PBEsol gives TiNb2Mn3 (P4/mmm) (+2.4% uniaxial strain along [001]) a max. atomic spin moment ms of 0.000 μ_B, an E(ε) − E(0) of 7.886 meV atom⁻¹ and a stress along the uniaxial loading direction (positive for tension) of 8.109 GPa.
LAK predicts that GeSe2 (I-42d) has a mean atomic volume of 29.3 A^3/atom.
In the lab, YSe (Fm-3m) shows a bulk modulus of 82 GPa. SevenNet-l3i5 (machine-learned potential) predicts that YSe (P63mc) (remark: doubtful: it relaxed to a cell whose proportions differ from the given one's by over 8%) has a bulk modulus B of 52 GPa.
SevenNet-l3i5 (machine-learned potential) predicts that Cu3CoPtNi (P4mm) has a mean atomic volume of 12.3 A^3/atom.
PBEsol predicts that Rh3Ni (R-3m) (on the lattice of Co3Ni) has a total magnetic moment per atom of 0.05 μB/atom.
PBEsol+DMFT predicts that FeSbO4 (I41md) (-2.4% biaxial strain in the (001) plane) has a largest local d moment surviving at long times in the paramagnet of 4.698 μ_B and a largest instantaneous d-shell magnetic moment of 4.726 μ_B.
r2SCAN gives Sr2BaAsPO8 (R3m) a formation energy from the elements of -2.86 eV atom⁻¹.
MGGAC gives CSe2 (Pbcn) a computed direct band gap of 2.886 eV.
HSE06 predicts that AgI3 (R-3m) (at 3 GPa) has a computed band-gap energy of 0.68 eV.
Experimentally, unstrained LaCuO2 (R-3m) has a volume of 18.10 Å³/atom (diffraction). HSE06 gives 3R-LaCuO2 (-1.6% biaxial strain in the (10-10) plane) a mean atomic volume of 17.8 A^3/atom.
SevenNet-l3i5 (machine-learned potential) gives ThRhAs (P4/nmm) a mean atomic volume of 23.8 A^3/atom.
LDA+SOC gives Rb2PdH6 (Fm-3m) (-0.5% biaxial strain in the (001) plane) (remark: doubtful) a hole effective mass mh* harmonically averaged over directions of 1.897 m_e.
r²SCAN+rVV10 gives Zr4SiC5 (R3m) a density of electronic states g(E) within roughly 0.2 eV on either side of the Fermi level of 0.540 states/eV per atom.
HSE06 predicts that Cs2PbF2Cl4 (I4/mmm) has a mean atomic volume of 31.3 A^3/atom.
HSE06 predicts that Nb4Ta3Mo2 (P-3m1) (on the lattice of Nb4W3Mo2) has a computed band-gap energy of 0.00 eV.
HSE06 gives Ta3NbW2Ag2 (Pmm2) a density of electronic states g(E) within roughly 0.2 eV on either side of the Fermi level of 0.685 states/eV per atom.